DFT results

## wurtzite CdTe (P6₃mc)
r2SCAN+D3(BJ) results
computed minimum direct band gap: 1.286 eV
observed: CdTe (wurtzite, P63mc): band gap = 1.53 eV (nanostructure, micro-photoluminescence)

## Cu2HfAs2 (P-3m1)
HSE06 results
cell volume per atom: 17.2 Å³ per atom

## ordered ZrSi₀.₅Ge₀.₅O₄ (I4̄m2)
rVV10 results
heat of formation: -3.02 eV/atom

## CdSe (P4₂/mnm)
r2SCAN results
remark: doubtful: two programs disagree under PBEsol
one-third of the trace of the high-frequency dielectric tensor: 6.075
direction-averaged n(0): 2.465
observed: CdSe (P63mc): electronic permittivity = 5.8 (optical dielectric constant), refractive index = 2.6 (300 K, near band gap, long-wavelength side)

## Mg₂Sc₆O (Fm3̄m)
PBEsol results
bulk modulus: 66 GPa

## cooperite (PtS), uniaxial strain ε = -1.5% along [100]
PBEsol0+SOC results
strain energy per atom: 2.202 meV/atom
uniaxial stress (+ tensile, − compressive): -2.599 GPa

## Cd₄SnSe₅ (I4/mmm)
r2SCAN results
cell volume per atom: 23.8 Å³ per atom

## LaCu₂Ga₃ (P6/mmm)
HISS results
remark: without LO-TO splitting
maximum zone-center phonon frequency (no LO-TO splitting): 245 cm⁻¹

## TaNb₂N (C2/m)
r2SCAN results
density: 10.63 g/cm³
mean NN distance: 2.133 Å
lattice constant a: 8.788 Å
length of lattice vector b: 4.546 Å
lattice parameter c: 3.016 Å
lattice parameter β (conventional cell): 99.13 degrees

## CaZr₂Pt₂ (I4/mmm)
PET-OMat-S (machine-learned potential) results
remark: without LO-TO splitting
maximum zone-center phonon frequency (no LO-TO splitting): 220 cm⁻¹

## KHBr₂ (R3̄m), uniaxial strain ε = -2.4% along [11̄00]
HSE06 results
remark: doubtful: the cell may not be fully relaxed; without LO-TO splitting
maximum zone-center phonon frequency (no LO-TO splitting): 713 cm⁻¹

## RbZn2BO3Cl2 (R32)
r2SCAN results
heat of formation: -2.04 eV/atom

## YCu₂Ga₂ (I4/mmm)
PBEsol results
lowest Γ-point phonon frequency excluding acoustic modes (imaginary reported as negative): 99.44 cm⁻¹
ab-plane electron-phonon resistivity at 300 K: 11.39 μΩ·cm
c-axis electron-phonon resistivity at 300 K: 19.07 μΩ·cm
total EPC strength λ: 0.437
electronic MFP λe (T = 300 K): 7.701 nm

## Rh2PtNiAl4 (R-3m), +1.5% shear strain between [1-100] and [0001]
LDA results
density of electronic states g(E) within roughly 0.2 eV on either side of the Fermi level: 0.567 states/eV per atom

## W₂N₃ (P6₃/mmc)
HSE06+D3(BJ) results
heat of formation: -0.02 eV/atom

## ZrZnGa (F-43m), on the lattice of ZrCuGa
vdW-DF-cx results
density of electronic states g(E) within roughly 0.2 eV on either side of the Fermi level: 0.496 states/eV per atom
average Fermi velocity: 5.097 10⁵ m/s

## ordered Cd₀.₅Hg₀.₂₅Zn₀.₂₅S (P4̄m2)
PBEsol results
elastic tensor component C13: 57.88 GPa
elastic tensor component C33: 81.78 GPa
elastic tensor component C44: 28.48 GPa
ν (Hill average): 0.362
longitudinal wave velocity of the polycrystalline aggregate: 4.085 km s⁻¹
shear sound speed (polycrystalline): 1.902 km s⁻¹

## Zr₂RuIn (P4/mmm)
PBEsol results
lowest Γ-point phonon frequency excluding acoustic modes (imaginary reported as negative): 80.99 cm⁻¹

## Pd₃Au (I4/mmm), -1.5% equibiaxial strain in (100)
r2SCAN results
cell volume per atom: 15.5 Å³ per atom

## Ti2Zn (P63/mmc)
HISS results
remark: doubtful: a missing or small moment may come from starting with too little spin, or none
lowest Γ-point phonon frequency excluding acoustic modes (imaginary reported as negative): -359.5 cm⁻¹

## ordered Ge₀.₂₅Si₀.₇₅ (P4̄m2), +2.4% strain along the [100] axis, no transverse cell relaxation
r2SCAN results
mean NN distance: 2.385 Å
minimum distance from Si to its nearest neighbors: 2.369 Å
maximum first-shell Si–neighbour separation r_max: 2.423 Å

## Ca₂BiSb₂ (Immm), +2.4% equibiaxial strain in (100)
PET-MAD-S 1.6 (machine-learned potential) results
lowest Γ-point phonon frequency excluding acoustic modes (imaginary reported as negative): 51.70 cm⁻¹

## In₄Sb₃Se (I4̄2m)
r2SCAN results
density of electronic states g(E) within roughly 0.4 eV on either side of the Fermi level: 0.288 states/eV per atom

## MgCN2 (Pnma), at 1.5 GPa
r2SCAN results
cell volume per atom: 10.3 Å³ per atom

## ScTeSe (P1)
BEEF-vdW results
density of electronic states g(E) within roughly 0.4 eV on either side of the Fermi level: 0.394 states/eV per atom
ΔH_mix relative to ScTe₂ (Immm) and ScSe₂ (Immm): 22.02 meV/atom

## Mg2Pb2SeTe3 (P-4m2)
PBEsol results
heat of formation: -0.49 eV/atom

## Rh₅Zn (P4/mmm), +2.4% equibiaxial strain in (001)
r2SCAN results
lowest Γ-point phonon frequency excluding acoustic modes (imaginary reported as negative): 93.06 cm⁻¹

## ordered In₀.₂₅Al₀.₇₅P₀.₅As₀.₅ (Amm2), uniaxial strain ε = +1.2% along [100]
r2SCAN results
computed minimum direct band gap: 1.619 eV

## NaAgS (Cmme)
PBEsol+D3(BJ) results
remark: doubtful: it relaxed to a cell whose proportions differ from the given one's by over 8%
cell volume per atom: 21.9 Å³ per atom

## CaSn₂Sb (P4/mmm), -3% equibiaxial strain in (001)
MS-B86bl results
cell volume per atom: 26.4 Å³ per atom

## Pb9Te2Se (C2/m)
r2SCAN results
cell volume per atom: 32.7 Å³ per atom

## ordered In₂S₂.₅Te₀.₅ (C2/m)
rev-vdW-DF2 results
lowest Γ-point phonon frequency excluding acoustic modes (imaginary reported as negative): -67.41 cm⁻¹